First-principles data

Within r²SCAN+rVV10, gamma-AlO2H (space group Cmc21) is found to have a volume of 8 Å³/atom. In experiments on it, the volume is 8.16 Å³/atom (diffraction).

Within r²SCAN+U, the copper vanadium oxide Cu11V6O26 (space group P-1) is found to have a volume of 11 Å³/atom. Experiment gives Cu11V6O26 (P-1) a volume of 11.49 Å³/atom (diffraction).

MgGeTeO6 (space group P-31c) was studied in r2SCAN meta-GGA, where its volume equals 11 Å³/atom.

InGeTe3 (space group R-3) was studied in r²SCAN+rVV10, where its volume equals 32 Å³/atom.

HgFe2O4 (space group Fd-3m) was studied in HSE06 hybrid DFT, where its volume equals 12 Å³/atom.

Within r²SCAN+rVV10, B2 CaCd (space group Pm-3m) is found to have a volume of 27 Å³/atom.

Within r2SCAN meta-GGA, the yttrium aluminum silicide Y2Al3Si2 (space group C2/m) is found to have a volume of 19 Å³/atom. In the lab, it shows a volume of 19.11 Å³/atom (293 K, diffraction).

the lithium copper indium sulfide LiCuIn2S4 (space group I-4) was studied in r²SCAN+rVV10, where its volume equals 22 Å³/atom.

the calcium scandium oxide CaSc4O6 (space group Cmcm) was studied in r2SCAN meta-GGA, where its volume equals 12 Å³/atom.

Within r²SCAN+rVV10, Ba2Sr2Bi2O (space group I4/mmm) is found to have a volume of 34 Å³/atom.

Na8As2Te (space group R-3m) was studied in r2SCAN meta-GGA, where its volume equals 27 Å³/atom.

CaSiN2 (space group Cmce) was studied in r²SCANh, where its volume equals 12 Å³/atom. When CaSiN2 (Pbca) is measured, the volume is 12.11 Å³/atom (150 K, diffraction).

Within r2SCAN meta-GGA, Na2HfSi2O7 (space group P-1) is found to have a volume of 12 Å³/atom. Measurements on it find a volume of 12.39 Å³/atom (293 K, diffraction).

SrCaMgP2 (space group Cmc21) was studied in r²SCAN+rVV10, where its volume equals 25 Å³/atom.

Within r2SCAN meta-GGA, Rh2CoSn intermetallic (space group I4/mmm) is found to have a volume of 15 Å³/atom.

Within r2SCAN meta-GGA, beta-BiKS2 is found to have a volume of 27 Å³/atom. When BiKS2 (R-3m) is measured, the volume is 27.18 Å³/atom (293 K, diffraction).

Within r2SCAN meta-GGA, the sodium iron aluminum hydride NaFeAlH6 (space group F-43m) is found to have a volume of 7 Å³/atom.

Within r2SCAN meta-GGA, the magnesium beryllium telluride MgBe2Te3 (space group Cc) is found to have a volume of 26 Å³/atom.

Within r2SCAN meta-GGA, PtGeSe (space group Pca21) is found to have a volume of 19 Å³/atom. Measurements on it find a volume of 18.24 Å³/atom (diffraction).

Within r2SCAN meta-GGA, V3WIr4 intermetallic (space group Cmmm) is found to have a volume of 14 Å³/atom.

Within r2SCAN meta-GGA, Cr3B4 (space group Immm) is found to have a volume of 8 Å³/atom. In experiments on it, the volume is 8.20 Å³/atom (diffraction).

Within PBE0, Sr5B3O9Br (space group C2221) is found to have a volume of 15 Å³/atom. Experiment gives Sr5B3O9Br (C2221) a volume of 14.71 Å³/atom (diffraction).

Within r²SCAN+U, the titanium vanadium oxide Ti2VO5 (space group Cmcm) is found to have a volume of 12 Å³/atom.

skutterudite Ru4LaP12 was studied in r2SCAN meta-GGA, where its volume equals 16 Å³/atom.